Benchmark for C14H14N12O6Zn (P-1)

Volume: calculated: r²SCAN+rVV10 9.53 Å³/atom | measured: 10.24 Å³/atom (291 K, diffraction)